When HfCo3 in Fm-3m is calculated with DFT-r2SCAN, the volume is 13 A^3/atom.

We ran r²SCAN+U on VClF2 in Cc and found that its volume is 15 A^3/atom.

When BaCuFeSe3 in Ama2 is calculated with DFT-r2SCAN, the volume is 25 A^3/atom.

When Na2H(BH4) in Pc is calculated with DFT-r2SCAN, the volume is 12 A^3/atom.

Experimentally, CrN (Fm-3m) has a volume of 8.92 Å³/atom (diffraction). When CrN in Pm-3m is calculated with DFT-PBE, the volume is 9 A^3/atom.

When Na4CuMn5O10 in P-1 is calculated with r²SCAN+U, the volume is 11 A^3/atom.

When Mn2FeZnN in P4/mmm is calculated with DFT-r2SCAN, the volume is 12 A^3/atom.

When Ba4Mn3O9 in Imm2 is calculated with DFT-r2SCAN, the volume is 15 A^3/atom.

When LiScIr2 in Fm-3m is calculated with DFT-r2SCAN, the volume is 15 A^3/atom.

We ran r²SCAN+rVV10 on RaIBr in P-62m and found that its volume is 39 A^3/atom.

When ScReC2 in P63/mmc is calculated with DFT-r2SCAN, the volume is 11 A^3/atom.

We ran r²SCAN+rVV10 on TiTaS4 in P312 and found that its volume is 19 A^3/atom.

In the lab, Ni2SiO4 (Fd-3m) shows a volume of 9.30 Å³/atom (296 K, diffraction). When γ-Ni2SiO4 is calculated with r²SCAN+U, the volume is 9 A^3/atom.

We ran DFT-PBEsol on TiMnH4 in I41/amd and found that its volume is 6 A^3/atom.

When (Se4S4)(Cl2)4 in I4 is calculated with r²SCAN+D4, the volume is 32 A^3/atom.

We ran DFT-r2SCAN on TlAuF2 in I4/mcm and found that its volume is 19 A^3/atom.